Calculated properties

When rhombohedral ZnGeN2 in R-3m is calculated with PBE+D3(BJ), the lowest optical-branch frequency at the BZ center (negative for an imaginary mode) is 107.4 1/cm. When rhombohedral TaNaN2 in R-3m is calculated with PET-OMAD-S (machine-learned potential), the atomic volume is 11.8 Å^3/atom. Experimentally, RhLaSi3 (I4mm) has an electron–phonon coupling constant of 0.5 (BaNiSn3-type tetragonal, ceramic, by McMillan's formula, specific heat with McMillan inversion). When tetragonal RhLaSi3 in I4mm is calculated with PBEsol, the phonon-limited basal-plane resistivity at 300 K is 26.57 μΩ cm, the phonon-induced electrical resistivity in the c direction at 300 K is 31.53 μΩ cm, the λep is 0.454 and the electron mean free path λ (300 K) is 6.788 nm. We ran PBEsol on NiAs-type SnIr (+0.8% isotropic strain within the (0001) plane) and found that its average DOS within approximately ±0.2 eV of the Fermi level is 0.415 states/eV per atom, its mean Fermi velocity ⟨vF⟩ is 7.569 10⁵ m/s, its polarization-averaged intraband plasma energy is 6.267 eV, its unscreened plasma energy in the basal plane is 6.771 eV, its free-carrier plasma energy in the c direction is 5.111 eV and its bulk resistivity × MFP, directional mean is 10.93 10⁻¹⁶ Ω m². When B2 PdCa is calculated with r2SCAN, the Debye temperature ΘD from the average sound velocity is 235.0 K. We ran PBEsol on AlPO4 in I-4 (at 4 GPa) (remark: without LO-TO splitting) and found that its highest optical phonon frequency at Γ is 1078 1/cm. When unstrained SnS2 (P-3m1) is measured, the smallest direct gap is 2.88 eV (optical measurement). When 2H-SnS2 in P-3m1 (-2% isotropic strain within the (0001) plane) is calculated with GW (G₀W₀@PBEsol), the calculated smallest valence-to-conduction band gap at the same k-point is 2.611 eV. When half-Heusler BiNiMg in F-43m is calculated with PET-OMAD-S (machine-learned potential), the GH is 40.69 GPa, the Hill-averaged Young's modulus is 102.7 GPa, the elastic stiffness c11 is 129.5 GPa, the elastic stiffness c12 is 42.98 GPa, the elastic stiffness c44 is 39.06 GPa and the Hill-averaged Poisson ratio is 0.262. As measured, unstrained OsAs2 (Pnnm) has an optical gap of 0.9 eV (300 K, direct). We ran PBEsol on orthorhombic OsAs2 in Pnnm (constrained to the FeAs2 lattice) and found that its calculated E_gap is 0.72 eV. Experimentally, unstrained BAs (F-43m) has a volume of 13.63 Å³/atom (diffraction). When c-BAs (+1.5% isotropic strain within the (001) plane) is calculated with SCAN, the atomic volume is 13.9 Å^3/atom. When zinc-blende AlAs in F-43m (-1.5% uniaxial strain along [110]) is calculated with LDA, the strain-induced change in total energy is 1.776 meV atom⁻¹ and the uniaxial stress (tension positive) is -1.698 GPa. We ran PET-OMAD-S (machine-learned potential) on tetragonal RhNb in P4/mmm and found that its GH is 75.53 GPa, its Hill-averaged Young's modulus is 203.1 GPa, its elastic stiffness c11 is 353.1 GPa, its elastic stiffness c12 is 99.19 GPa, its elastic stiffness c13 is 180.9 GPa and its elastic stiffness c33 is 349.5 GPa.